First-principles data

[HSE] lacunar spinel Nb4GaS8: computed band gap = 0.00 eV; vs experimental value: band gap = 0.13 eV (cubic lacunar spinel, single crystal, 300 K, infrared reflectivity)
[HSE] rubidium potassium silver phosphide (RbKAgP) (No. 11): computed band gap = 1.85 eV
[HSE] ordered Mg0.5Zn0.5Sc2Se4 (No. 216): computed band gap = 1.47 eV
[PBEsol+U] Y2TeS (R-3m): computed band gap = 0.00 eV
[HISS] Ni-Zn compound Ni8Zn (No. 139) (remark: doubtful: the cell isn't fully relaxed): computed band gap = 0.00 eV
[rev-vdW-DF2] ordered VS0.4Se0.8Te0.8 (No. 156): computed band gap = 0.00 eV
[rev-vdW-DF2+SOC] TaMo2 (Fd-3m), on the lattice of TaCr2: computed band gap = 0.00 eV
[HSE06+D3] C5H9Br4Hg2NO2 (No. 1), with the lattice vectors of C5H9Cl4Hg2NO2: computed band gap = 4.03 eV